With WC, we obtain for monoclinic Ta2Nb2Si3Ge in #6 ((001) plane strained biaxially by +1.5%, remaining dimensions unchanged) a density of states within about 0.2 eV of the Fermi energy of 0.428 states/eV per atom.
Calculations on InAlP2 in F-43m with B3LYP (remark: doubtful: it includes the strain energy of another functional's geometry) yield a total energy with respect to the R3m-ordered phase of -0.148 meV per atom.
Calculations on HfTiB2 in Pmc21 (-4.5% biaxial strain in the (001) plane) with DFT (PBEsol) yield a calculated VBM–CBM gap of 0.00 eV.
With r2SCAN meta-GGA, we obtain for trigonal MgCdSe2 in #156 a V/N of 27.5 Å³ per atom.
With PBE+D3(BJ), we obtain for trigonal Ga4TeSe2S in #156 a lowest Γ-point phonon frequency excluding acoustic modes (imaginary reported as negative) of 20.80 cm-1.
With DFT (PBEsol), we obtain for orthorhombic Ti3Ni3Ga2B in #38 a ΔHf of -0.39 eV atom⁻¹.
With HSE03, we obtain for a sheet of TiZr2S6 a calculated VBM–CBM gap of 1.21 eV.
Calculations on AgO in P21/c with DFT (PBE) (remark: doubtful: the gap is so narrow that the bands may be crossed or inverted) yield a calculated VBM–CBM gap of 0.09 eV. In experiments on it, the band gap is 1.0 eV (lower end of a quoted experimental range).
Calculations on orthorhombic Cs2Te3 in #36 with r2SCAN meta-GGA yield a maximum first-shell Cs–neighbour separation r_max of 4.154 Å.
Calculations on cubic Ag2PtGa in #216 with DFT-LDA yield a density of states within about 0.2 eV of the Fermi energy of 0.317 states/eV per atom and a mean Fermi velocity ⟨vF⟩ of 10.82 10⁵ m/s.
Calculations on hexagonal CaAgAs in #194 (constrained to the SrAgAs lattice) with DFT (PBEsol) (remark: doubtful) yield a density of states within about 0.2 eV of the Fermi energy of 0.028 states/eV per atom.
With r2SCAN+rVV10, we obtain for trigonal InGa3TeSe3 in #156 a C13 of 9.93 GPa, a C33 of 33.88 GPa, a C44 of 9.06 GPa and a νH of 0.247.
With HSE06 hybrid DFT, we obtain for PbGe3Se4 in Cm a calculated VBM–CBM gap of 0.53 eV.
With r2SCAN+D3(BJ), we obtain for In2TeSe in P3m1 a unit cell dimension a of 4.176 Å, a unit-cell edge length c of 17.32 Å, a volumetric mass density of 5.538 g cm⁻³ and an average nearest-neighbor distance ⟨dNN⟩ of 2.742 Å.
Calculations on monoclinic Mg4Hg2SeSTe4 in #5 with revTPSS (remark: doubtful: it includes the strain energy of another functional's geometry) yield a ΔHf of -0.70 eV atom⁻¹.
Calculations on orthorhombic Ga4As3Bi in #25 with r2SCAN meta-GGA (remark: doubtful) yield a density of states within about 0.2 eV of the Fermi energy of 0.007 states/eV per atom.
Calculations on tetragonal BaNi2As2 (under uniaxial strain of +2% in the [001] direction, other dimensions fixed) with DFT (PBE) yield a D(EF) of 0.785 states/eV per atom, a strain energy Es of 1.648 meV per atom and a uniaxial normal stress (compression negative) of 1.384 GPa.
Calculations on orthorhombic AuIn2Sn2 in #41 (+3% isotropic strain within the (001) plane) with DFT (PBEsol) (remark: doubtful) yield a density of states within about 0.2 eV of the Fermi energy of 0.484 states/eV per atom and a strain energy Es of 7.211 meV per atom.
With DFT (PBEsol), we obtain for a two-dimensional structure of cadmium difluoride a CBM effective mass of 0.56 m_0.
Calculations on rhombohedral Al3GaO6 in #148 with DFT (PBE) yield a V/N of 9.0 Å³ per atom.
Calculations on rhombohedral SbTe3 in #160 (constrained to the BiTe3 lattice) with DFT (PBEsol) yield an average nearest-neighbor distance ⟨dNN⟩ of 3.134 Å and an average distance from the Sb site to its 6 nearest neighbors of 3.105 Å.
With DFT (PBE), we obtain for C14 NbMn2 (remark: doubtful: it includes the strain energy of another functional's geometry) a ΔHf of -0.07 eV atom⁻¹. Experiment gives it a formation enthalpy of -45.2 kJ/mol (at 298 K, by drop calorimetry).
With MACE-MPA-0 (machine-learned potential), we obtain for monoclinic TiSiN2O in #8 a V/N of 13.2 Å³ per atom.
Calculations on trigonal GaAl3N4 in #156 (-1.6% [0001] uniaxial strain) with LAK yield a calculated VBM–CBM gap of 4.38 eV. When Al0.75Ga0.25N (alloy, wurtzite, P63mc) is measured, the band gap is 5.25 eV (film, 300 K, deep-UV photoluminescence).
With RPBE, we obtain for a two-dimensional structure of Sb2SeTe2 a calculated VBM–CBM gap of 0.69 eV.
With DFT (PBEsol), we obtain for trigonal dimagnesium silicate in #164 (+2% [0001] uniaxial strain) (remark: without LO-TO splitting) a highest-frequency Γ mode without LO–TO splitting of 931 cm-1. When unstrained Mg2SiO4 (Fd-3m) is measured, the highest zone-centre phonon is 834 cm⁻¹ (Raman).
Calculations on orthorhombic Mg3ZnO4 in #47 with LAK yield a V/N of 9.5 Å³ per atom.
With r2SCAN meta-GGA, we obtain for tetragonal La3Si2 in #127 a V/N of 28.2 Å³ per atom.
With DFT-LDA, we obtain for monoclinic Hf3ZrN2 in #9 (remark: doubtful: it includes the strain energy of another functional's geometry) a ΔHf of -1.66 eV atom⁻¹.
Calculations on monoclinic PtPdNi2Si4 in #6 (-1% isotropic strain within the (001) plane) with DFT (PBEsol) yield a density of states within about 0.2 eV of the Fermi energy of 0.312 states/eV per atom.
With DFT (PBE), we obtain for NbReS4 in P-6m2 (at 1 GPa) a density of states within about 0.2 eV of the Fermi energy of 0.727 states/eV per atom.
Calculations on hexagonal Ga2SeS in #187 with PBE+D3(BJ) yield a V/N of 22.9 Å³ per atom.